First-principles data

| Formula | Symmetry | Case | Theory | Remark | Result | experimental value |
|---|---|---|---|---|---|---|
| CrCo2S4 | P-42m, #111 | - | r²SCAN+rVV10 | doubtful | mean density of states in a window of roughly ±0.4 eV centred on EF 0.722 states/eV per atom; spin polarisation of the electronic states near the Fermi level -29.13 %; highest Γ-point phonon frequency of the simulation cell 494.6 cm-1; maximum atom-resolved spin moment 1.815 Bohr magnetons | - |
| Pd3C | P6_322, #182 | - | hybrid DFT (HSE06) | - | theoretical band gap 0.00 eV | - |
| PdS | P63/mmc | - | BLYP | - | mean density of states in a window of roughly ±0.2 eV centred on EF 0.512 states/eV per atom; average Fermi velocity 3.489 10⁵ m/s | - |
| fergusonite LaNbO4 | C2/c | Ru substituting for Nb, 12.5% Ru | B3PW91 | doubtful | theoretical widest band gap in the vicinity of the Fermi level 2.333 eV | undoped LaNbO4 (monoclinic fergusonite, C2/c): band gap 4.35 eV (powder, UV-vis diffuse reflectance) |
| TbSeO3Cl(010) | Pnma, #62 | film 7.0 angstroms in thickness | DFT (r2SCAN) | - | ionization energy 5.73 eV | - |
| Ga2In2N3As | P3m1, #156 | - | DFT-PBEsol | - | ΔHf -0.09 eV atom⁻¹ | - |
| In5Se | Cm | (010) surface, 7.7 Å film | DFT-PBEsol | - | average nearest-neighbour interatomic distance 2.873 Å; separation of the film's two opposite outermost atomic planes 6.579 Å; minimum distance between any two atoms 2.727 Å | - |
| ordered Cs0.5Rb0.5CaH3 | Fm-3m, #225 | - | DFT (r2SCAN) | - | harmonic mean of the directional hole effective masses 1.144 mₑ; Hill shear modulus 20.78 GPa; Hill Young's modulus EH 48.97 GPa; alloy formation enthalpy from the Pm-3m parent compounds RbCaH3 and CsCaH3 1.292 meV atom⁻¹; Hill-averaged Poisson ratio 0.178; vL (polycrystal) 4.467 km/s | - |
| WTaO4 | Cm, #8 | 2D form, 2 ML | optB88-vdW | doubtful | work function Φ 7.42 eV | - |
| CoMo4Ta5 | P4/mmm, #123 | - | EAM (force field) | - | Hill shear modulus 78.42 GPa; Hill Young's modulus EH 208.6 GPa; elastic tensor component C11 286.3 GPa; elastic tensor component C12 166.9 GPa; elastic tensor component C13 163.4 GPa; elastic tensor component C33 282.8 GPa | - |
| Sr2AlO3H | I4mm | neutral H vacancy, 35-atom cell | DFT (r2SCAN) | - | total spin magnetic moment of the cell 1 Bohr magnetons; maximum atom-resolved spin moment 0.040 Bohr magnetons | - |
| W3Zr3N4 | C2, #5 | - | DFT (r2SCAN) | - | minimum distance between any two atoms 2.083 Å | - |
| PtSc6Se2(10-10) | P-62m, #189 | film 12.9 angstroms in thickness | r²SCAN+SOC | doubtful: it includes the strain energy of another functional's geometry | specific surface energy 0.70 J/m^2 | - |
| B2 TbMg | - | - | MS-PBEl | - | mean density of states in a window of roughly ±0.2 eV centred on EF 3.662 states/eV per atom; average Fermi velocity 0.884 10⁵ m/s; spin polarisation of the electronic states near the Fermi level -73.49 %; maximum atom-resolved spin moment 5.862 Bohr magnetons | ordered moment 7.34 μB (for Tb, 4.2 K, neutron diffraction) |
| TaKCsBr4I2 | I-4m2, #119 | - | PET-MAD-S 1.6 (machine-learned potential) | - | cell volume per atom 36.6 Å^3/atom | - |
| AuMg2 | Pnma, #62 | - | hybrid DFT (HSE06) | - | mean density of states in a window of roughly ±0.4 eV centred on EF 0.289 states/eV per atom | - |
| RuY2F2(101) | I4/mmm, #139 | film 13.5 angstroms in thickness | PBEsol+DMFT | - | largest persistent d-electron local moment in the paramagnet 0.068 Bohr magnetons; largest instantaneous d-shell magnetic moment 1.396 Bohr magnetons; quasiparticle mass renormalization 1.061 | - |
| GaRb4I5 | I4, #79 | - | hybrid DFT (HSE06) | - | theoretical smallest direct gap 4.125 eV | - |
| GaNi2AgF8 | Cmmm, #65 | - | DFT-PBEsol | - | magnetic moment per atom 0.33 Bohr magnetons per atom | - |
| PdK2S2(100) | Immm, #71 | film 7.2 angstroms in thickness | DFT (LDA) | doubtful: it includes the strain energy of another functional's geometry | specific surface energy 0.92 J/m^2 | - |
| TiNi9Sb2 | P4/mmm | neutral Ni vacancy (site 4 of 4), 48-atom cell, from the pure elements | MACE-MPA-0 (machine-learned potential) | - | formation enthalpy 1.22 eV | - |
| Sn4Ni2Co | R-3m, #166 | - | DFT-PBEsol | - | mean density of states in a window of roughly ±0.4 eV centred on EF 0.567 states/eV per atom | - |
| Au2GaSb | I-42d | (110) surface, 11.2 Å film | HISS | - | mean density of states in a window of roughly ±0.2 eV centred on EF 0.319 states/eV per atom | - |
| HfZrTi2As2 | Cmcm | - | PET-OMAD-S (machine-learned potential) | - | isotropic aggregate VS 2.687 km/s; θD^el 347.3 K | - |
| GaSc6YN8 | Pmm2, #25 | neutral Sc monovacancy (VSc) (site 2 of 6), 32-atom cell, chemical potentials of the pure elements | WC | doubtful: it includes the strain energy of another functional's geometry | formation enthalpy 9.62 eV | - |
| ordered Cd0.4Hg0.4Zn0.2Se0.6S0.4 | Cm, #8 | - | hybrid DFT (HSE06) | - | ΔHf -0.58 eV atom⁻¹ | - |
| o-hafnium oxide | Pca2_1, #29 | Ca-for-Hf substitution (CaHf), 1-in-8 replacement | hybrid DFT (HSE06) | - | lattice parameter along the a axis 5.182 Å; b lattice parameter 5.159 Å; length of lattice vector c 5.173 Å; mean distance between the dopant and its 7 nearest neighbours 2.364 Å; lattice volume change on a per-atom basis 3.480 % | - |
| Zn10Cu2Mg | P-1, #2 | neutral Mg on the Cu site (MgCu), 26-atom cell, chemical potentials of the pure elements | DFT (r2SCAN) | - | formation enthalpy 0.74 eV | - |
| PdPtSeS3 | Cm, #8 | - | r²SCAN+D3(BJ) | - | alloy formation enthalpy from the C2/m parent compounds PtPdS4 and PtPdSe4 6.965 meV atom⁻¹ | - |
| ScYN2 | C2/m, #12 | neutral Y on the Sc site (YSc) (site 2 of 2), 32-atom cell, chemical potentials of the pure elements | hybrid DFT (HSE06) | doubtful: it includes the strain energy of another functional's geometry | formation enthalpy 0.51 eV | - |
| ordered Ga0.75Al0.25P0.5As0.5 | Pm, #6 | neutral Al on the Ga site (AlGa) (site 2 of 3), 32-atom cell, chemical potentials of the pure elements | SevenNet-l3i5 (machine-learned potential) | - | formation enthalpy -0.35 eV | - |
| InNi2Mg | P4/mmm, #123 | Cu-for-Mg substitution (CuMg), 1-in-8 replacement | r²SCAN+SOC | - | mean density of states in a window of roughly ±0.4 eV centred on EF 0.524 states/eV per atom | - |